Simulation summary

nadorite (PbSbO₂Cl) / DFT-HSE06 / volume per atom: 19.1 A^3/atom [measured: volume 18.69 Å³/atom (diffraction)]
Li4ZnSb2 (R3m) / r2SCAN+rVV10 / volume per atom: 18.9 A^3/atom
ordered Cs₀.₅Rb₀.₅MgH₃ (Fm3̄m, cubic) / DFT-r2SCAN / volume per atom: 14.6 A^3/atom
YSc₆Os₃ (P4/mmm, tetragonal) / DFT-r2SCAN / volume per atom: 21.3 A^3/atom
AuBr₂Cl (C2/m, monoclinic) / r2SCAN+rVV10 / volume per atom: 29.9 A^3/atom
LaO(IO₃) (Cc, monoclinic) / r2SCAN+D4 / volume per atom: 15.4 A^3/atom
BaPdBi₂ (Cmcm, orthorhombic) / DFT-r2SCAN / volume per atom: 31.1 A^3/atom
double perovskite Ba₂ScNbO₆ / DFT-r2SCAN / volume per atom: 14.0 A^3/atom
ordered Hg₀.₅Cd₀.₅O (C2/m, monoclinic) / r2SCAN+D4 / volume per atom: 15.4 A^3/atom [measured: volume 15.04 Å³/atom (diffraction)]
CaLaReH₆ (F4̄3m, cubic) / r2SCANh / volume per atom: 11.3 A^3/atom
LiSr₄B₃N₆ (Im3̄m, cubic) / r2SCAN+rVV10 / volume per atom: 14.6 A^3/atom [measured: volume 14.80 Å³/atom (diffraction)]
Th₂Pd (I4/mcm, tetragonal) / DFT-r2SCAN / volume per atom: 26.6 A^3/atom [measured: volume 26.48 Å³/atom (diffraction)]
RbSn₂Br₅ (I4/mcm, tetragonal) / r2SCAN+rVV10 / volume per atom: 31.9 A^3/atom
Cs₄Rb₂(O₂)₃ (Immm, orthorhombic) / DFT-r2SCAN / volume per atom: 25.0 A^3/atom
Na₁₁Li₂Bi (P4/mmm, tetragonal) / DFT-r2SCAN / volume per atom: 33.9 A^3/atom
Li₅Pb₂ (R3̄m, rhombohedral) / DFT-r2SCAN / volume per atom: 19.1 A^3/atom
Sr2Ni5Si3 (P21/m) / r2SCAN+rVV10 / volume per atom: 16.9 A^3/atom
ordered SnSe₀.₅S₀.₅ (P4/mmm, tetragonal) / r2SCAN+rVV10 / volume per atom: 25.5 A^3/atom
cesium tetrafluorooxovanadate(V) (P2₁/c, monoclinic) / r2SCAN+rVV10 / volume per atom: 16.7 A^3/atom [measured: CsVOF4 (Pnma): volume 17.43 Å³/atom (diffraction)]
disodium tetrafluoroberyllate (I4/m, tetragonal) / DFT-r2SCAN / volume per atom: 18.8 A^3/atom [measured: Na2BeF4 (P21/c): volume 12.51 Å³/atom (diffraction)]
InSn₂Br₅ (I4/mcm, tetragonal) / r2SCAN+rVV10 / volume per atom: 30.4 A^3/atom
NaTe2O6 (C2/m) / DFT-PBEsol / volume per atom: 15.6 A^3/atom
spinel magnesium thioaluminate / DFT-r2SCAN / volume per atom: 18.9 A^3/atom [measured: MgAl2S4 (Pnma): volume 19.10 Å³/atom (diffraction)]
SiO2 (I-42d) / DFT-r2SCAN / volume per atom: 14.9 A^3/atom [measured: SiO2 (P3221): volume 12.55 Å³/atom (diffraction)]
LuMoC₂ (Pnma, orthorhombic) / DFT-r2SCAN / volume per atom: 12.3 A^3/atom
BaOs₂P₂ (I4/mmm, tetragonal) / DFT-r2SCAN / volume per atom: 20.2 A^3/atom
LiCo₄AlO₈ (F4̄3m, cubic) / DFT-r2SCAN / volume per atom: 8.9 A^3/atom
BaZnGeSe₄ (I222, orthorhombic) / DFT-r2SCAN / volume per atom: 29.2 A^3/atom
Nb₃AsTeI₅ (Pm, monoclinic) / DFT (LDA) / volume per atom: 31.1 A^3/atom
Te₂Se (R3m, rhombohedral) / HSE06+D3 / volume per atom: 28.6 A^3/atom
SnSb₂Br₂ (R3̄m, rhombohedral) / rev-vdW-DF2 / volume per atom: 34.4 A^3/atom
Ca₃MgSi₂ (Pmn2₁, orthorhombic) / r2SCAN+rVV10 / volume per atom: 25.0 A^3/atom